DFT results

SnCdTe₂ [P3m1], (0001) in-plane biaxial strain of +1.5%
functional: r2SCAN+rVV10
strain-induced change in total energy: 2.790 meV/atom
mean in-plane stress σ∥ (positive = tensile): 0.803 GPa

BaAg2HfSe3S [P1]
functional: rev-vdW-DF2
remark: doubtful: the cells may differ in a second way, such as a distortion that only some of them made, so their differences needn't come from the stated change
calculated band-gap energy: 0.92 eV

InSn [Fddd]
functional: MACE-MPA-0 (machine-learned potential)
remark: doubtful: it relaxed to a cell whose proportions differ from the given one's by over 8%
cell volume per atom: 27.5 Å³ per atom

LaZn₃Si [Fmm2]
functional: r²SCAN
length of lattice vector a: 5.930 Å
b-axis lattice constant: 5.949 Å
lattice parameter c: 10.63 Å
mass per unit volume: 6.435 g/cm3
mean distance to the closest neighbouring atom: 2.628 Å
average distance between Zn and its 4 nearest neighbours: 2.530 Å

Na₄AgCl₅ [R-3m]
functional: r2SCAN+D3(BJ)-ATM
remark: without LO-TO splitting
highest-frequency Γ mode without LO–TO splitting: 259 1/cm

YCr₂GeSi [I4mm]
functional: r²SCAN
remark: not the ground state
magnetic moment: 1.24 μB/atom

baddeleyite-type NbNO [P2₁/c], (010) in-plane biaxial strain of +0.5%
functional: r²SCAN
calculated band-gap energy: 2.04 eV
experiment: NbNO (P21/c): band gap = 2.1 eV (film)

ZrTiZnIn [P4mm]
functional: HISS
cell volume per atom: 18.6 Å³ per atom

Sc₂RuIr [Cmmm]
functional: HISS
D(E) averaged from about 0.4 eV below to about 0.4 eV above EF: 0.361 states/eV per atom

TaMo₃ [Immm], +4.5% [010]/[001] shear strain
functional: MACE-MPA-0 (machine-learned potential)
remark: without LO-TO splitting
highest-frequency Γ mode without LO–TO splitting: 244 1/cm

Ba₃ZrAl₂O₉ [P-3m1]
functional: MACE-MPA-0 (machine-learned potential)
cell volume per atom: 13.3 Å³ per atom

La₂Co₃Ni [R-3m]
functional: MACE-MPA-0 (machine-learned potential)
C44: 14.24 GPa
highest Γ-point phonon frequency of the simulation cell: 169.5 1/cm
ν (Hill average): 0.430
longitudinal sound velocity vl (polycrystalline): 3.816 km s⁻¹
polycrystalline transverse sound velocity: 1.341 km s⁻¹
Debye temperature ΘD from the average sound velocity: 178.8 K

dibismuth triselenide [C2/m]
functional: r2SCAN+D3(BJ)
length of lattice vector a: 7.175 Å
b-axis lattice constant: 4.141 Å
lattice parameter c: 10.05 Å
mass per unit volume: 7.495 g/cm3
mean distance to the closest neighbouring atom: 2.895 Å
average distance between Se and its 3 nearest neighbours: 2.925 Å
experiment: Bi2Se3 (tetradymite, R-3m): density = 7.51 g/cm³

CsCdCuSe₂ [Cmme]
functional: PET-OMat-S (machine-learned potential)
bulk modulus: 16 GPa

In₂AlGaTe₄ [P1]
functional: r²SCAN
cell volume per atom: 32.7 Å³ per atom

MgZnO₂ [I4₁/amd], -2.4% axial strain along [001] at fixed cross-section
functional: WC
strain-induced change in total energy: 4.985 meV/atom
uniaxial stress (tension positive): -7.731 GPa

WRuN₂ [P3m1]
functional: GGA-PBEsol
D(E) averaged from about 0.2 eV below to about 0.2 eV above EF: 0.563 states/eV per atom
mean Fermi speed: 3.758 10⁵ m/s
G_VRH: 85.69 GPa
Young's modulus (Voigt–Reuss–Hill average): 234.2 GPa
C11: 386.0 GPa
C12: 169.4 GPa

Ti3RuAl2 [P4/mmm]
functional: MACE-MPA-0 (machine-learned potential)
cell volume per atom: 15.9 Å³ per atom

Ni2AuAg3 [P4/mmm]
functional: r²SCAN
enthalpy of formation: 0.21 eV/atom

MgHg2Se2Te [Imm2]
functional: N12
G_VRH: 14.31 GPa
Young's modulus (Voigt–Reuss–Hill average): 38.55 GPa
ν (Hill average): 0.347
longitudinal sound velocity vl (polycrystalline): 3.068 km s⁻¹
polycrystalline transverse sound velocity: 1.484 km s⁻¹
Debye temperature ΘD from the average sound velocity: 159.3 K

SrAl2O4 [C2], +1.5% biaxial strain in the (010) plane, other dimensions held
functional: GGA-PBEsol
minimum optical phonon frequency ω_min at the Γ point (imaginary modes negative): 61.98 1/cm
ε∞ (isotropic average): 2.938
directionally averaged long-wavelength refractive index: 1.714
experiment: unstrained SrAl2O4 (P21): refractive index = 1.663 (at 589 nm, greatest principal value)

SnGe₅N₈ [F-43m], +1.6% biaxial strain parallel to (001), zero out-of-plane strain
functional: LDA
strain-induced change in total energy: 7.929 meV/atom
mean in-plane stress σ∥ (positive = tensile): 7.547 GPa

LuSbO₄ [I4₁/a]
functional: GGA-PBEsol
cell volume per atom: 12.0 Å³ per atom

MoRu₂ [I4/mmm]
functional: RPA@r2SCAN
enthalpy of formation: 0.11 eV/atom